| crystal | space group | case | theory | remark | result | experimental value |
|---|---|---|---|---|---|---|
| CoTi2Te4 | C2/m | - | PET-OMat-S (machine-learned potential) | - | enthalpy of formation -0.5 eV/atom | - |
| CrS | #194 | +2.4% (0001) biaxial strain, out-of-plane dimension fixed | HSE06 | - | calculated energy gap 0.0 eV | - |
| S | P3221 | at 0.5 GPa | HSE06+D3 | - | me* 0.86 m_e | - |
| Sc3Y2Ga2N7 | #160 | +2.4% equibiaxial strain in (0001) | r²SCAN | - | a-axis length 3.315 Å; unit cell dimension c 53.82 Å; crystallographic density Dx 5.351 g/cm3; mean NN distance 2.282 Å; min. Y–1NN distance 2.370 Å; maximum distance from Y to its first-shell neighbors 2.400 Å | - |
| PbZrN2 | R-3m | on the lattice of CaZrN2 | PET-OMAD-S (machine-learned potential) | - | bulk modulus B 243 GPa | - |
| TiNb2 | Cmcm | -1% biaxial strain in the (100) plane | HSE06 | - | DOS near EF (about ±0.2 eV) 1.010 states/eV per atom; strain energy per atom 2.809 meV atom⁻¹; average in-plane stress (σxx + σyy)/2 (tensile > 0) -2.409 GPa | - |
| Cd3ZnSe4 | P-43m | - | GGA-PBEsol | - | cell volume per atom 27 Å³/atom | - |
| TiMoReS6 | #156 | at a pressure of 2 GPa | r2SCAN+rVV10 | - | DOS near EF (about ±0.2 eV) 0.324 states/eV per atom; spin polarization near the Fermi level 52.52 %; highest spin magnetic moment among all atomic sites 0.472 μ_B | - |
| NiWO4 | P2/c | spins up-down-up-down | HSEsol | - | net magnetic moment μ 0.0 μB/atom | - |
| Ti2PSb | #194 | [11-20] axis strained uniaxially by +2% | GGA-PBEsol | - | cell volume per atom 18 Å³/atom | - |
| SnSi4C5 | P3m1 | - | PET-MAD-S 1.6 (machine-learned potential) | without LO-TO splitting | ω_max(Γ) 935 cm⁻¹ | - |
| Sr4AuCd3 | #25 | - | r²SCAN | - | enthalpy of formation -0.4 eV/atom | - |
| BaTi2AlO6 | #8 | - | GGA-PBEsol | - | net magnetic moment μ 0.1 μB/atom | - |
| Föppl-structure LiO | - | - | GGA-PBEsol | - | a-axis length 3.125 Å; unit cell dimension c 7.558 Å; crystallographic density Dx 2.383 g/cm3; mean NN distance 1.787 Å | a = 3.142, c = 7.65 Å (experimental geometry quoted from Föppl), density 2.31 g/cm³ (hexagonal, 298 K) |
| La4Zn3 | #148 | - | PET-MAD-S 1.6 (machine-learned potential) | - | elastic stiffness coefficient c44 10.40 GPa; Poisson's ratio (Hill) 0.374; longitudinal wave speed cL in a polycrystal 2.837 km/s; vt (polycrystal) 1.273 km/s; Debye characteristic temperature from elastic data 142.3 K | - |
| EuPt | #194 | - | HISS | - | net magnetic moment μ 3.6 μB/atom | - |
| RbMg4As3 | #123 | - | GGA-PBEsol | without LO-TO splitting | ω_max(Γ) 308 cm⁻¹ | - |
| ZrTi6C2N5 | #8 | - | GGA-PBEsol | - | cell volume per atom 10 Å³/atom | - |
| PbZn2O3 | Immm | - | HLE16 | - | reciprocal of the direction-averaged inverse hole effective mass 0.906 m_e | - |
| SrAu2S2 | P-3m1 | - | PET-OMAD-S (machine-learned potential) | - | cell volume per atom 22 Å³/atom | - |
| SrNiAl2 | Cmcm | - | SCAN+rVV10 | - | calculated energy gap 0.0 eV | - |
| H5NCl2 | Imm2 | - | r2SCAN+D3(BJ) | - | me* 0.46 m_e | - |
| RbAlP | #12 | [010] axis strained uniaxially by -0.8% | GLLB-SC | - | reciprocal of the direction-averaged inverse hole effective mass 0.589 m_e | - |
| MnCo5Tl6 | Cmmm | +2% biaxial strain in the (001) plane | GGA-PBEsol | - | calculated energy gap 0.0 eV | - |